First-principles data

Q: What does DFT-r2SCAN give for YGaAl₂N₄ (C2/m) (on the lattice of InGaAl2N4)?
A: The calculated band-gap energy is 2.3 eV.

Task: estimate the DFT-HSE06 result for BeHg₃S₄ (P4̄3m).
Answer: calculated band-gap energy 1.3 eV

Task: estimate the DD-r²SCANH result for Cs₂AuRhF₆ (Fm3̄m).
Answer: calculated band-gap energy 3.9 eV

Q: What does DFT-HSE06 give for Yb₂Co₃NiSi₄ (C222)?
A: The calculated band-gap energy is 0.0 eV.

Task: estimate the DFT (LDA) result for gamma-CuTi-type TiAg (-1.6% uniaxial strain along [110]).
Answer: calculated band-gap energy 0.0 eV

Task: estimate the B1WC result for MgZnPbTiO₆ (R3) (on the lattice of MgZnPbMnO6).
Answer: calculated band-gap energy 3.3 eV

Task: estimate the DD-r²SCANH result for BaAl2TiO6 (R-3).
Answer: calculated band-gap energy 6.4 eV

Task: estimate the BEEF-vdW result for Co₃Pt (I4/mmm) (-3% uniaxial strain along [001]).
Answer: calculated band-gap energy 0.0 eV

Q: What does SOGGA11 give for Li₃VO₄ (P2/c) (on the lattice of Li3NbO4)?
A: The calculated band-gap energy is 2.6 eV.
When unstrained Li3VO4 (Pmn21) is measured, the optical gap is 3.87 eV (single crystal, UV-visible transmission edge).

Q: What does DFT-HSE06 give for LiLa2NbO6 (P21/c) (+0.5% uniaxial strain along [001])?
A: The calculated band-gap energy is 5.1 eV.

Task: estimate the GW (G0W0 from r²SCAN) result for GaAlBP₃ (Cm).
Answer: calculated band-gap energy 1.7 eV

Q: What does PBE0@PBE give for Mg4SSe2Te (Pmm2) (at 2 GPa)?
A: The calculated band-gap energy is 3.5 eV.

Q: What does DFT (LDA) give for HfZrTiS6 (Cm)?
A: The calculated band-gap energy is 0.4 eV.

Task: estimate the evGW0@r²SCAN result for SrCa2Tl4O9 (R32).
Answer: calculated band-gap energy 1.1 eV

Task: estimate the mTASK result for MgSn₂Se₃ (C2/m) (Imm2 order).
Answer: calculated band-gap energy 0.8 eV

Q: What does MN12-SX give for Al₂Ru (P4/mmm)?
A: The calculated band-gap energy is 0.0 eV.
As measured, Al2Ru (Fddd) has a band gap of 0.3 eV (polycrystal, 95% dense, Arrhenius fit of resistivity above 500 K).

Task: estimate the DFT-PBEsol result for Pb2SSe (P3m1) (on the lattice of Hg2SSe).
Answer: calculated band-gap energy 0.0 eV
As measured, unstrained PbS0.5Se0.5 (alloy, Fm-3m) has a band gap of 0.33 eV (300 K).

Task: estimate the DFT-HSE06 result for Au₄AgGa (Cmmm).
Answer: calculated band-gap energy 0.0 eV

Q: What does HSE03 give for HfTi₅Si₄ (P4/m)?
A: The calculated band-gap energy is 0.0 eV.

Task: estimate the DFT-HSE06 result for RuCuO₃ (R3̄) (remark: doubtful: a missing or small moment may come from starting with too little spin, or none).
Answer: calculated band-gap energy 0.0 eV

Task: estimate the MVS result for kyanite (Al2SiO5) (P-1) (-3.6% biaxial strain in the (100) plane, other dimensions held).
Answer: calculated band-gap energy 7.7 eV
Experiment gives unstrained Al2SiO5 (kyanite, P-1) a band gap of 9.4 eV (300 K, normal-incidence specular reflectance).

Q: What does r²SCAN+D3(BJ) give for AuI (Cmcm)?
A: The calculated band-gap energy is 1.8 eV.

Q: What does MS-B86bl give for Hf₂IrSi₂ (P4/mbm) (+1.5% shear strain between [100] and [001])?
A: The calculated band-gap energy is 0.0 eV.

Q: What does MS-PBEl give for In2Si5 (R-3m)?
A: The calculated band-gap energy is 0.0 eV.